DFT (PBE) gives tetragonal ScPO₄ (scandium orthophosphate) [#82] (+2.4% (001) biaxial strain, out-of-plane dimension fixed) a softest optical mode frequency at q = 0 (negative if unstable) of 108.5 cm-1.
PET-MAD-S 1.6 (machine-learned potential) predicts that rhombohedral Cl₃HgSr [#161] has an elastic modulus C11 of 30.91 GPa, an elastic modulus C12 of 39.61 GPa, an elastic modulus C13 of 29.27 GPa, an elastic modulus C33 of 34.86 GPa and an elastic modulus C44 of 7.15 GPa.
HSEsol predicts that monoclinic Br₄Cl₂LaSc [#6] (+1.5% uniaxial strain parallel to [001]) has a computed smallest direct gap of 3.592 eV.
PET-OMat-S (machine-learned potential) gives orthorhombic Si₄Ti₃V [#47] a ΔEf of -0.47 eV atom⁻¹.
SevenNet-0 (machine-learned potential) gives orthorhombic CsPbI₃ (cesium lead triiodide) [#38] a V/N of 51.2 Å³ per atom. In the lab, CsPbI3 (Pnma) shows a volume of 44.51 Å³/atom (295 K, diffraction).
DFT (PBEsol) predicts that monoclinic Mn₅O₈ [#12] (uniaxial ε_[010] = -3.6%, ε⊥ = 0) has a magnetization M of 0.08 μ_B/atom.
MS2 predicts that tetragonal LuNi₂Si₂ [#139] (in the ScNi₂Si₂ lattice) has an average DOS within approximately ±0.2 eV of the Fermi level of 0.666 states/eV per atom.
PET-OMAD-S (machine-learned potential) gives tetragonal KLiTe [#129] (+1.5% (001) biaxial strain) an energy difference ΔE with respect to the unstrained lattice of 1.395 meV atom⁻¹ and an average in-plane stress (tensile positive) of 0.500 GPa.